compound & symmetry & system & theory & average volume per atom [A^3/atom] & experiment \\
\hline
rhombohedral Cs3RhCl6 & R-3 & - & PET-MAD-S 1.6 (machine-learned potential) & 34.1 & - \\
nickeline (nickel arsenide) & - & - & r2SCAN meta-GGA & 14.1 & volume = 14.07 Å³/atom (diffraction) \\
hcp argon & - & at 4 GPa & r2SCAN+D3(BJ) & 26.0 & - \\
W2Ru2Cu3Ni & Cm & - & MACE-MPA-0 (machine-learned potential) & 13.3 & - \\
orthorhombic La2Ni2Au & Cmmm & -0.8% (001) biaxial strain & GAM & 22.8 & - \\
rhombohedral CdTlN3O6 & R3 & - & SevenNet-l3i5 (machine-learned potential) & 15.0 & volume = 14.07 Å³/atom (diffraction) \\
BiTlF6 & Fm-3m & -2.4% uniaxial strain along [001] & r2SCAN meta-GGA & 21.2 & - \\
tetragonal BaSrAu2S2Cl2 & P4mm & - & DFT (PBEsol) & 23.5 & - \\
tetragonal Mo2FeB2 (molybdenum iron boride) & P4/mbm & - & DFT (PBEsol) & 10.2 & volume = 10.60 Å³/atom (diffraction) \\
monoclinic Sc2BiSbS6 & Cm & - & r2SCAN+D3(BJ) & 23.0 & - \\
monoclinic YAl2BN4 & P2/m & - & PET-OMat-S (machine-learned potential) & 9.8 & - \\
NbAs2 & C2/m & -3% biaxial strain in the (100) plane & r2SCAN meta-GGA & 17.4 & unstrained NbAs2 (C2/m): volume = 18.01 Å³/atom (295 K, diffraction) \\
monoclinic K2BaPb2Te4 & C2/m & - & PET-OMat-S (machine-learned potential) & 41.6 & - \\
tetragonal Fe5PtPd3Ni & P4mm & -1.5% (100) biaxial strain & EAM (force field) & 12.7 & - \\
tetragonal Ca2Sr2SiGe & P-4m2 & at 3 GPa & PBEsol+D3 & 30.0 & - \\
trigonal ReCl6 (rhenium hexachloride) & P-31m & +1% (0001) biaxial strain & rev-vdW-DF2 & 24.0 & - \\